- ordered Sn0.5Si0.5O2 in C2, #5: DFT-PBEsol calculated smallest direct gap 3.104 eV
- AlBN2 in P3m1, #156, external pressure of 2 GPa: DFT (LDA) calculated smallest direct gap 1.173 eV
- BaCd2P2 in P-3m1, -2.4% biaxial strain in the (0001) plane: GW (G₀W₀@PBE) calculated smallest direct gap 1.172 eV [lab value: unstrained BaCd2P2 (P-3m1): band gap 1.46 eV (powder, photoluminescence)]
- ordered Ge0.5Si2.5N4 in R-3m, #166: DFT-r2SCAN calculated smallest direct gap 2.990 eV